At the HSE06@PBE level, BrCl3H4Sr4 (space group I4mm) shows a calculated bandgap of 5.10 eV.
Experimentally, KLaS2 (R-3m) has an optical gap of 3.82 eV (at room temperature, from the photoluminescence excitation spectrum, on a lightly Eu-doped single crystal). According to DFT (PBEsol), KLaS2 (space group R-3m) (at a pressure of 3 GPa) has a calculated bandgap of 2.41 eV.
At the HSE03 level, rutile-type H2Mg shows a calculated bandgap of 4.52 eV.
At the DFT (PBE) level, ordered K0.5Li0.5I (space group P4/mmm) shows a calculated bandgap of 3.39 eV.
In experiments on unstrained SeZn (F-43m), the band gap is 2.6 eV (300 K). According to DFT (PBEsol), SeZn (+2% isotropic strain within the (001) plane) has a calculated bandgap of 1.08 eV.
According to HSE06@PBE, nitratine (NNaO3) (space group R-3c) (at a pressure of 7.5 GPa) has a calculated bandgap of 5.36 eV.
As measured, unstrained CSi (3C, F-43m) has a band gap of 2.23 eV (300 K). According to GW (G₀W₀@PBEsol), 3C-CSi (+2.4% [110] uniaxial strain) has a calculated bandgap of 1.99 eV.
At the DFT (PBEsol) level, hexagonal Na3P (+2% isotropic strain within the (0001) plane) shows a calculated bandgap of 0.39 eV.
According to GW (G₀W₀@PBE), cubic Rb2Se (+2.4% (001) biaxial strain, out-of-plane dimension fixed) has a calculated bandgap of 3.19 eV.
According to GW (G₀W₀@PBE), beta-N3Na has a calculated bandgap of 7.52 eV.
At the HSE06@PBE level, LaO2Rb (space group R-3m) (at a pressure of 2.5 GPa) shows a calculated bandgap of 4.85 eV.
At the mBJ level, ordered Ga0.5Al0.5N (space group R3m) (-1% [1-100] uniaxial strain) shows a calculated bandgap of 3.71 eV.
In the lab, unstrained BN (hexagonal, P63/mmc) shows a band gap of 6.4 eV (approximate). According to GW (G₀W₀@PBEsol), w-BN (space group P63mc) (-1.6% isotropic strain within the (11-20) plane) has a calculated bandgap of 6.65 eV.
In experiments on unstrained Mg2Si (Fm-3m), the band gap is 0.8 eV (approximate value). According to DFT-LDA, beta-Mg2Si (-0.75% isotropic strain within the (001) plane) (remark: doubtful: the gap is so narrow that the bands may be crossed or inverted) has a calculated bandgap of 0.06 eV.
At the GW (G₀W₀@LDA) level, beta-Br2Sr shows a calculated bandgap of 6.13 eV.
As measured, unstrained AlP (zincblende, F-43m) has a band gap of 2.45 eV (298 K, indirect). According to GW (G₀W₀@LDA), zinc-blende AlP (space group F-43m) (-1.6% biaxial strain in the (110) plane) has a calculated bandgap of 2.16 eV.